Task: estimate the GGA-PBE result for cubic perovskite BTO (under biaxial strain of -1% in the (111) plane).
Answer: a-axis lattice constant 4.013 Å, volumetric mass density 5.991 g/cm³, mean nearest-neighbour (NN) spacing 2.170 Å, shortest Ba–X distance (X in the first shell) 2.823 Å, maximum first-shell Ba–neighbour separation r_max 2.852 Å and lattice strain perpendicular to the (111) planes 0.516 %
As measured, unstrained BaTiO3 (cubic, Pm-3m) has a density of 6.017 g/cm³ (above 393 K). As measured, unstrained BaTiO3 (perovskite, Pm-3m) has a = 4.012 Å.

Q: What does GGA-PBE give for Ta2NbMoCo8 (space group P3m1)?
A: The a-axis lattice constant is 4.760 Å, the length of lattice vector c is 7.716 Å, the volumetric mass density is 11.21 g/cm³, the mean nearest-neighbour (NN) spacing is 2.481 Å, the shortest Ta–X distance (X in the first shell) is 2.718 Å and the maximum first-shell Ta–neighbour separation r_max is 2.962 Å.

Q: What does GGA-PBEsol give for ZrTaNb2N4 (space group R-3m) (under an applied pressure of 8 GPa)?
A: The a-axis lattice constant is 3.101 Å, the length of lattice vector c is 30.36 Å, the volumetric mass density is 10.13 g/cm³, the mean nearest-neighbour (NN) spacing is 2.175 Å, the shortest N–X distance (X in the first shell) is 2.153 Å and the maximum first-shell N–neighbour separation r_max is 2.228 Å.

Q: What does PBE+U give for CsNa7Co2O6 (space group C2/m)?
A: The a-axis lattice constant is 10.98 Å, the length of lattice vector b is 4.451 Å, the length of lattice vector c is 10.84 Å and the conventional-cell β is 90.30 deg.

Q: What does GGA-PBE give for α-calcium fluoride?
A: The a-axis lattice constant is 5.511 Å, the volumetric mass density is 3.098 g/cm³ and the mean nearest-neighbour (NN) spacing is 2.386 Å.
When it is measured, a = 5.46 Å (cubic) and the density is 3.18 g/cm³ (CaF2 type).

Q: What does r²SCAN give for BST50 (space group I4mm)?
A: The a-axis lattice constant is 5.588 Å, the length of lattice vector c is 7.981 Å, the volumetric mass density is 5.553 g/cm³, the mean nearest-neighbour (NN) spacing is 2.094 Å, the shortest O–X distance (X in the first shell) is 1.877 Å and the maximum first-shell O–neighbour separation r_max is 2.113 Å.

Q: What does GGA-PBE give for LaAlRu (space group Imma) (under biaxial strain of +2.25% in the (001) plane)?
A: The a-axis lattice constant is 6.009 Å, the length of lattice vector b is 6.042 Å, the length of lattice vector c is 6.830 Å, the volumetric mass density is 7.150 g/cm³, the mean nearest-neighbour (NN) spacing is 2.741 Å and the shortest La–X distance (X in the first shell) is 2.763 Å.

Q: What does GGA-PBE give for GeSc2Se2Te2 (space group Pmm2) (+1.5% biaxial strain in the (010) plane)?
A: The a-axis lattice constant is 5.748 Å, the length of lattice vector b is 5.715 Å, the length of lattice vector c is 11.70 Å, the volumetric mass density is 4.974 g/cm³, the mean nearest-neighbour (NN) spacing is 2.766 Å and the shortest Te–X distance (X in the first shell) is 2.817 Å.

Q: What does r²SCAN give for WPt (space group Pmma) (under biaxial strain of -2% in the (100) plane)?
A: The a-axis lattice constant is 4.543 Å, the length of lattice vector b is 2.687 Å, the length of lattice vector c is 4.875 Å, the volumetric mass density is 21.15 g/cm³, the mean nearest-neighbour (NN) spacing is 2.687 Å and the shortest Pt–X distance (X in the first shell) is 2.687 Å.

Q: What does GGA-PBEsol give for AuScF4 (space group Cmmm) (at 1 GPa)?
A: The a-axis lattice constant is 7.602 Å, the length of lattice vector b is 7.949 Å, the length of lattice vector c is 3.147 Å, the volumetric mass density is 5.552 g/cm³, the mean nearest-neighbour (NN) spacing is 2.069 Å and the average Au-site bond length (6 nearest neighbors) is 2.499 Å.

Q: What does PBE+U give for SrCuMnF7 (space group C2)?
A: The a-axis lattice constant is 10.37 Å, the length of lattice vector b is 9.306 Å, the length of lattice vector c is 6.054 Å and the conventional-cell β is 114.3 deg.

Task: estimate the GGA-PBEsol result for PdNi2 (space group C2/c) (under biaxial strain of +1.6% in the (010) plane).
Answer: a-axis lattice constant 4.524 Å, length of lattice vector b 7.579 Å, length of lattice vector c 4.530 Å, volumetric mass density 10.19 g/cm³, mean nearest-neighbour (NN) spacing 2.476 Å and shortest Ni–X distance (X in the first shell) 2.460 Å

Q: What does GGA-PBEsol give for CdHfAs2O8 (space group I-4m2) (-0.8% biaxial strain in the (001) plane)?
A: The a-axis lattice constant is 6.826 Å, the length of lattice vector c is 6.198 Å, the volumetric mass density is 6.541 g/cm³, the mean nearest-neighbour (NN) spacing is 1.787 Å, the shortest O–X distance (X in the first shell) is 1.707 Å and the maximum first-shell O–neighbour separation r_max is 1.712 Å.

Q: What does GGA-PBE give for barium zirconium silicate (space group P-6c2) (under biaxial strain of -4.5% in the (0001) plane)?
A: The a-axis lattice constant is 6.539 Å, the length of lattice vector c is 10.54 Å, the volumetric mass density is 3.886 g/cm³, the mean nearest-neighbour (NN) spacing is 1.736 Å, the shortest O–X distance (X in the first shell) is 1.623 Å and the maximum first-shell O–neighbour separation r_max is 1.643 Å.
When unstrained BaZrSi3O9 (bazirite, P-6c2) is measured, a = 6.755, c = 9.98 Å (synthetic) and the density is 3.82 g/cm³.

Q: What does PBE+U give for LiMnRuO4 (space group Imma)?
A: The a-axis lattice constant is 5.895 Å, the length of lattice vector b is 5.949 Å and the length of lattice vector c is 8.920 Å.

Q: What does GGA-PBE give for Tm6RhCo (space group Pmc2_1)?
A: The a-axis lattice constant is 9.216 Å, the length of lattice vector b is 6.207 Å and the length of lattice vector c is 6.990 Å.

Task: estimate the GGA-PBE result for HfZrN2 (space group P-6m2) (under biaxial strain of +2.4% in the (0001) plane).
Answer: a-axis lattice constant 3.247 Å, length of lattice vector c 5.418 Å, volumetric mass density 9.991 g/cm³, mean nearest-neighbour (NN) spacing 2.307 Å, shortest Hf–X distance (X in the first shell) 2.301 Å and maximum first-shell Hf–neighbour separation r_max 2.301 Å

Q: What does GGA-PBEsol give for Sc2GaAl3N6 (space group Cm) (ε_[100] = -0.5%, uniaxial)?
A: The a-axis lattice constant is 13.14 Å, the length of lattice vector b is 2.999 Å, the length of lattice vector c is 5.955 Å, the volumetric mass density is 4.723 g/cm³, the mean nearest-neighbour (NN) spacing is 2.057 Å and the shortest Sc–X distance (X in the first shell) is 2.120 Å.

Task: estimate the GGA-PBEsol result for SnGe3Si2N8 (space group Imm2) (under biaxial strain of +2% in the (001) plane).
Answer: a-axis lattice constant 5.912 Å, length of lattice vector b 5.955 Å, length of lattice vector c 8.079 Å, volumetric mass density 5.895 g/cm³, mean nearest-neighbour (NN) spacing 1.924 Å and shortest Si–X distance (X in the first shell) 1.863 Å

Q: What does GGA-PBEsol give for rutile nickel(II) fluoride?
A: The a-axis lattice constant is 4.634 Å, the length of lattice vector c is 3.039 Å, the volumetric mass density is 4.920 g/cm³, the mean nearest-neighbour (NN) spacing is 1.983 Å, the shortest F–X distance (X in the first shell) is 1.983 Å and the maximum first-shell F–neighbour separation r_max is 1.995 Å.
Experimentally, NiF2 (P42/mnm) has a = 4.651, c = 3.084 Å (tetragonal) and a density of 4.72 g/cm³ (pycnometry in benzene).

Task: estimate the GGA-PBEsol result for L10 PtNi (under an applied pressure of 16 GPa).
Answer: a-axis lattice constant 2.640 Å, length of lattice vector c 3.464 Å, volumetric mass density 17.45 g/cm³, mean nearest-neighbour (NN) spacing 2.547 Å, shortest Ni–X distance (X in the first shell) 2.547 Å and maximum first-shell Ni–neighbour separation r_max 2.640 Å

Task: estimate the GGA-PBEsol result for InCuH2O2 (space group C2).
Answer: a-axis lattice constant 8.342 Å, length of lattice vector b 5.733 Å, length of lattice vector c 2.854 Å, volumetric mass density 5.167 g/cm³, mean nearest-neighbour (NN) spacing 1.368 Å and conventional-cell β 90.66 deg

Task: estimate the GGA-PBEsol result for InCrV2O8 (space group C2/m) (-3% biaxial strain in the (001) plane).
Answer: a-axis lattice constant 8.113 Å, length of lattice vector b 5.452 Å, length of lattice vector c 6.512 Å, volumetric mass density 4.575 g/cm³, mean nearest-neighbour (NN) spacing 1.756 Å and shortest V–X distance (X in the first shell) 1.664 Å

Task: estimate the GGA-PBEsol result for Ba3SrNb2O9 (space group P6_3/mmc) (ε_[1-100] = -1.5%, uniaxial).
Answer: a-axis lattice constant 5.927 Å, length of lattice vector c 15.95 Å, volumetric mass density 5.623 g/cm³, mean nearest-neighbour (NN) spacing 2.145 Å, shortest O–X distance (X in the first shell) 1.870 Å and maximum first-shell O–neighbour separation r_max 2.154 Å
Measurements on unstrained Ba3SrNb2O9 (P63/mmc) find a = 6.064, c = 15.38 Å (diffraction).

Task: estimate the GGA-PBEsol result for NaLaMn2O6 (space group P4/mmm) (+1.6% uniaxial strain along [110]) (remark: not the ground state).
Answer: a-axis lattice constant 3.769 Å, length of lattice vector c 7.560 Å, volumetric mass density 5.689 g/cm³, mean nearest-neighbour (NN) spacing 2.020 Å, shortest La–X distance (X in the first shell) 2.583 Å and maximum first-shell La–neighbour separation r_max 2.691 Å

Task: estimate the GGA-PBEsol result for CoAlO3 (space group R-3).
Answer: a-axis lattice constant 4.786 Å, length of lattice vector c 12.85 Å, volumetric mass density 5.233 g/cm³, mean nearest-neighbour (NN) spacing 1.863 Å, shortest Co–X distance (X in the first shell) 1.900 Å and maximum first-shell Co–neighbour separation r_max 1.909 Å

Task: estimate the PBE+D3(BJ) result for AlB3N4 (space group P-6m2).
Answer: a-axis lattice constant 2.706 Å, length of lattice vector c 13.02 Å, volumetric mass density 2.321 g/cm³ and mean nearest-neighbour (NN) spacing 1.563 Å

Task: estimate the GGA-PBEsol result for Ba8Sb4OH2 (space group I4/mmm) (-1.2% biaxial strain in the (001) plane).
Answer: a-axis lattice constant 5.114 Å, length of lattice vector c 37.71 Å, volumetric mass density 5.401 g/cm³, mean nearest-neighbour (NN) spacing 2.915 Å, shortest Sb–X distance (X in the first shell) 3.420 Å and maximum first-shell Sb–neighbour separation r_max 4.059 Å
Experimentally, unstrained Ba8Sb4OH2 (I4/mmm) has a = 5.153, c = 37.917 Å (X-ray diffraction).

Q: What does PBE+D3(BJ) give for W4S7Se (space group Pm) (under biaxial strain of -2.4% in the (001) plane)?
A: The a-axis lattice constant is 5.355 Å, the length of lattice vector b is 3.093 Å, the length of lattice vector c is 12.34 Å, the volumetric mass density is 8.441 g/cm³, the mean nearest-neighbour (NN) spacing is 2.403 Å and the shortest W–X distance (X in the first shell) is 2.388 Å.

Q: What does GGA-PBEsol give for Sn3SiO8 (space group R-3) (-1% biaxial strain in the (0001) plane)?
A: The a-axis lattice constant is 6.838 Å, the length of lattice vector c is 8.865 Å, the volumetric mass density is 7.107 g/cm³, the mean nearest-neighbour (NN) spacing is 1.892 Å, the shortest Si–X distance (X in the first shell) is 1.823 Å and the maximum first-shell Si–neighbour separation r_max is 1.823 Å.

Task: estimate the GGA-PBEsol result for MoCoSi (space group Amm2) (ε_[001] = +1.5%, uniaxial).
Answer: a-axis lattice constant 7.350 Å, length of lattice vector b 4.771 Å, length of lattice vector c 8.258 Å, volumetric mass density 8.394 g/cm³, mean nearest-neighbour (NN) spacing 2.403 Å and shortest Mo–X distance (X in the first shell) 2.658 Å

Task: estimate the GGA-PBEsol result for iron sulfarsenide (space group P2_1/c) (under biaxial strain of -1% in the (100) plane).
Answer: a-axis lattice constant 5.682 Å, length of lattice vector b 5.549 Å, length of lattice vector c 5.639 Å, volumetric mass density 6.557 g/cm³, mean nearest-neighbour (NN) spacing 2.220 Å and shortest As–X distance (X in the first shell) 2.333 Å
Experimentally, FeAsS (P21/c) has a = 5.761, b = 5.684, c = 5.767 Å (single crystal, 298 K, single-crystal X-ray diffraction, on the paper's own axes). Experimentally, unstrained FeAsS (arsenopyrite, P21/c) has a density of 6.07 g/cm³ (specific gravity).